Computed values

Compound, expt., Method, Calculated Eg (direct) [eV]
orthorhombic germanium(II) selenide, "smallest direct gap = 1.15 eV (single crystal, room-temperature absorption)", vdW-DF-cx, 0.77